Simulation summary

With PET-OMAD-S+D3(BJ) (machine-learned potential), we obtain for silver aluminium oxide in P6_3/mmc, #194 a V/N of 11 Å³/atom. When AgAlO2 (P63/mmc) is measured, the volume is 11.09 Å³/atom (diffraction). With DFT-PBEsol, we obtain for SrH2PbO2BrCl in Cm, #8 (uniaxial strain ε = +3% along [100]) a V/N of 18 Å³/atom. With DFT-PBEsol, we obtain for ordered Mg0.4Cd0.2Zn0.4O in I-4m2, #119 a V/N of 13 Å³/atom. With DFT-HSE06, we obtain for Hf3ZrTi2Au3Cu3 in Cmm2, #35 (uniaxial strain ε = -1.2% along [001]) a V/N of 17 Å³/atom.